Formula  Space group  Case  Theory  Cell volume per atom [Å^3/atom]  experiment
SnGe2O6  P-31m  -  rigid-ion Morse (force field)  10.3  -
tetragonal Cu2SrO2  I4_1/amd, No. 141  -1% strain applied along the [001] axis  PET-OMAD-S (machine-learned potential)  14.3  -
Cu2AlGaS2Se2  C2  -  WC  20.2  -
Ge3As4  Fd-3m  -  DFT (PBEsol)  22.0  -
CaCdBr2  R-3m  -  r²SCAN+rVV10+SOC  35.3  -
ScGa2  P6/mmm  -  PET-MAD-S 1.6 (machine-learned potential)  17.5  ScGa2 (Imma): volume = 18.06 Å³/atom (diffraction)
AgAlS2  R-3m  -  r²SCAN+D3(BJ)-ATM  19.4  AgAlS2 (P3m1): volume = 18.14 Å³/atom (diffraction)
orthorhombic BiZn3Sr3Na3As2  Imm2, No. 44  -  r²SCANh+SOC  26.5  -
tetragonal TaScO4  I-4m2, No. 119  -0.75% strain applied along the [001] axis  PET-OMAD-S (machine-learned potential)  13.0  -
triclinic GaCu2BTe3Se  P1, No. 1  -  HSE06 hybrid DFT  23.3  -
tetragonal NiHf2La  P4/mmm, No. 123  -  DFT (PBEsol)  20.6  -
orthorhombic RuTi3  Cmcm, No. 63  -  PET-MAD-S 1.6 (machine-learned potential)  15.7  -
tetragonal HgZnZr2Sc8  I4/mmm, No. 139  -1% strain applied along the [110] axis  HSE06 hybrid DFT  23.3  -
monoclinic Zn2Pb2S3Te  Pm, No. 6  -  SCAN+rVV10  25.9  -
orthorhombic GaAg2Ca3  Cmmm, No. 65  -  DFT (PBEsol)  23.9  -
orthorhombic SnAlMn  Pnma, No. 62  -  HSE06 hybrid DFT  15.1  -